Computed values

According to HSE06@PBE, 4H-silicon carbide (+4.5% biaxial strain in the (0001) plane, other dimensions held) has a calculated lowest direct bandgap of 4.112 eV. Experimentally, unstrained SiC (cubic, F-43m) has a smallest direct gap of 6.0 eV (300 K).
According to GGA-PBE, Hf2N2S (P6_3/mmc, hexagonal) has a calculated lowest direct bandgap of 1.979 eV.
At the HSE06@PBE level, wurtzite AlSb (P63mc) (+2.4% biaxial strain in the (11-20) plane) shows a calculated lowest direct bandgap of 1.399 eV. In experiments on unstrained AlSb (zincblende, F-43m), the smallest direct gap is 2.3 eV (0 K, at zone centre).
At the r2SCAN0 level, CdHgZn3Se5 (Imm2, orthorhombic) shows a calculated lowest direct bandgap of 2.227 eV.
At the HSEsol level, bismuth oxyselenide (I4/mmm, tetragonal) (+1.5% uniaxial strain along [001]) shows a calculated lowest direct bandgap of 2.026 eV.
At the GGA-PBEsol level, Cd3S2Se (I-4m2, tetragonal) shows a calculated lowest direct bandgap of 0.739 eV.
According to GLLB-SC, Ga3AlO6 (Cm, monoclinic) (+1.6% uniaxial strain along [010], other dimensions held) has a calculated lowest direct bandgap of 4.645 eV. Measurements on Al0.5Ga1.5O3 (alloy, monoclinic beta, C2/m) find a band gap of 5.15 eV (film, XPS energy loss onset).
At the HSE level, titanium orthosilicate (Cmmm, orthorhombic) shows a calculated lowest direct bandgap of 2.535 eV.
According to rev-vdW-DF2, GeZrO3 (I4/m, tetragonal) has a calculated lowest direct bandgap of 1.955 eV.
According to GGA-PBE, SrCaTi2O6 (Cmcm, orthorhombic) (-0.75% biaxial strain in the (010) plane) has a calculated lowest direct bandgap of 2.164 eV.
At the DFT-LDA level, InGa5P6 (Cm, monoclinic) (+1.5% biaxial strain in the (001) plane) shows a calculated lowest direct bandgap of 0.877 eV.
At the HSE level, Sn2GeSi5 (Cmm2, orthorhombic) shows a calculated lowest direct bandgap of 0.713 eV.
According to HSE06@PBE, Cd2In3GaO8 (R-3m, rhombohedral) has a calculated lowest direct bandgap of 2.511 eV.
According to GFN1-xTB (tight binding), an ultrathin sheet of platinum diselenide has a calculated lowest direct bandgap of 1.244 eV.
According to RPBE, Ga4HfO8 (C2/m) has a calculated lowest direct bandgap of 3.055 eV.
At the GW (G0W0 from PBE) level, MoAsBr (R3m, rhombohedral) (at 1 GPa) shows a calculated lowest direct bandgap of 1.153 eV.
According to HSE06@PBE, hexagonal Na3Sb (P63/mmc) (-2.4% biaxial strain in the (11-20) plane) has a calculated lowest direct bandgap of 1.147 eV. When unstrained Na3Sb (α, P63/mmc) is measured, the band gap is 1.1 eV.
At the DFT-LDA level, zinc(II) oxide shows a calculated lowest direct bandgap of 0.809 eV. Experimentally, ZnO (P63mc) has a band gap of 3.2 eV (wurtzite).
According to DFT-LDA, o-hafnium dioxide (Pca2_1, orthorhombic) has a calculated lowest direct bandgap of 4.501 eV. As measured, HfO2 (monoclinic, P21/c) has a smallest direct gap of 5.61 eV (powder, 300 K, diffuse reflectance).
According to HSE, Mg3S2Se (Cm, monoclinic) has a calculated lowest direct bandgap of 4.042 eV.
At the r2SCANh level, Hf2PtNiGe2 (P-4m2, tetragonal) shows a calculated lowest direct bandgap of 1.163 eV.
According to HSE, cuprite (dicopper oxide) has a calculated lowest direct bandgap of 2.221 eV. Measurements on it find a band gap of 2.17 eV (cubic, 298 K).
According to r²SCAN, Sn4S5Se3 (Cm, monoclinic) (Cm order with 50% unlike pairs) has a calculated lowest direct bandgap of 0.955 eV. Experimentally, SnS1.25Se0.75 (alloy, P-3m1) has an optical gap of 1.71 eV (300 K, piezoreflectance).
According to GW (G0W0 from PBE), InTaS2Se2 (Pm, monoclinic) (+1% biaxial strain in the (100) plane) has a calculated lowest direct bandgap of 0.883 eV.